MACE-MPA-0 (machine-learned potential) run on Zn2EuPAs [P3m1] finished: volume per atom = 20.9 A^3/atom
r2SCAN meta-GGA run on Ge2Sb2Se2Te3 [Cm] finished: volume per atom = 29.7 A^3/atom
DFT (PBEsol) run on monoclinic NiP2 [C2/c], -1.6% equibiaxial strain in (100) finished: volume per atom = 14.0 A^3/atom [expt.: unstrained NiP2 (C2/c): volume = 14.59 Å³/atom (diffraction)]
GFN1-xTB (tight binding) run on ordered Sn0.25Si0.75 [P3m1] finished: volume per atom = 24.2 A^3/atom
DFT (PBE) run on Nb5P6 [P63/mcm] finished: volume per atom = 17.0 A^3/atom
optB88-vdW run on 2H-WSe2 [P63/mmc], +1% biaxial strain in the (0001) plane finished: volume per atom = 21.6 A^3/atom [expt.: unstrained WSe2 (P63/mmc): volume = 20.26 Å³/atom (diffraction)]
DFT (PBEsol) run on ZrZnCu2S4 [I-42m], under uniaxial strain of -0.75% in the [001] direction finished: volume per atom = 19.3 A^3/atom
PET-OMat-S (machine-learned potential) run on ScYAl2O6 [P-3m1] finished: volume per atom = 11.3 A^3/atom
DFT (PBEsol) run on NbRb3Te4 [I-42m] finished: volume per atom = 56.2 A^3/atom
rigid-ion Morse (force field) run on BaAl2SnO6 [R32], at 2.5 GPa finished: volume per atom = 10.9 A^3/atom
DFT (PBEsol) run on GaB2N2As [P3m1], under an applied pressure of 7.5 GPa finished: volume per atom = 10.0 A^3/atom
DFT (PBE) run on PdSr2O3 [Immm], +0.75% equibiaxial strain in (100) finished: volume per atom = 15.7 A^3/atom [expt.: unstrained PdSr2O3 (Immm): volume = 15.10 Å³/atom (diffraction)]
SevenNet-l3i5 (machine-learned potential) run on Ni3Si [Pm-3m] finished: volume per atom = 10.7 A^3/atom
DFT (PBEsol) run on In2GaN3 [Cm] finished: volume per atom = 14.0 A^3/atom
DFT (PBE) run on tetragonal BaFe2As2 [I4/mmm], -2.25% biaxial strain in the (110) plane (remark: doubtful) finished: volume per atom = 19.3 A^3/atom [expt.: unstrained BaFe2As2 (I4/mmm): volume = 20.43 Å³/atom (293 K, diffraction)]
r2SCAN meta-GGA run on MoW2O9 [P4/mmm], under an applied pressure of 2 GPa finished: volume per atom = 13.6 A^3/atom
rigid-ion Morse (force field) run on ordered Mg0.125Zn0.875O [C2/m], +0.5% equibiaxial strain in (001) finished: volume per atom = 9.2 A^3/atom
DFT (PBE) run on ReWCo2O8 [P2] finished: volume per atom = 10.9 A^3/atom
MACE-MPA-0 (machine-learned potential) run on YLaO3 [P3m1], under uniaxial strain of +2% in the [0001] direction finished: volume per atom = 15.3 A^3/atom
MACE-MPA-0+D3(BJ) (machine-learned potential) run on Ge2SiN4 [I-42d], under uniaxial strain of +3% in the [100] direction finished: volume per atom = 11.0 A^3/atom
DFT-LDA run on ordered GeTe0.25Se0.75 [R3m], under an applied pressure of 8 GPa finished: volume per atom = 20.2 A^3/atom
DFT (PBE) run on Al2AgCuCl8 [P-4] finished: volume per atom = 29.1 A^3/atom
DFT (PBEsol) run on ordered Ga0.75Al0.25As [Pm], +2% equibiaxial strain in (001) finished: volume per atom = 23.7 A^3/atom
DFT (PBEsol) run on Cu4NH [P-43m] finished: volume per atom = 10.6 A^3/atom
DFT (PBEsol) run on ordered Ge1.5Si1.5P4 [Pm] finished: volume per atom = 21.0 A^3/atom
PET-OMat-S (machine-learned potential) run on SnMgPr2O6 [P4/mmm], under an applied pressure of 5 GPa finished: volume per atom = 12.6 A^3/atom
r2SCAN meta-GGA run on InS [Pnma] finished: volume per atom = 23.4 A^3/atom [expt.: volume = 23.28 Å³/atom (diffraction)]
DFT (PBE) run on Ba2SrTi3O9 [P3m1], -1.5% biaxial strain in the (001) plane (remark: doubtful: the cells may differ in a second way, such as a distortion that only some of them made, so their differences needn't come from the stated change) finished: volume per atom = 12.8 A^3/atom
GFN1-xTB (tight binding) run on Ga4NAs3 [Cmmm], under an applied pressure of 12 GPa (remark: doubtful: it relaxed to a cell whose proportions differ from the given one's by over 8%) finished: volume per atom = 15.3 A^3/atom
MACE-MPA-0 (machine-learned potential) run on GaAlO3 [Pm-3m] finished: volume per atom = 10.2 A^3/atom
GFN1-xTB (tight binding) run on cubic BAs [F-43m] finished: volume per atom = 13.1 A^3/atom [expt.: volume = 13.63 Å³/atom (diffraction)]
revPBE run on Ir3Fe [Pm-3m] (remark: not the ground state) finished: volume per atom = 14.2 A^3/atom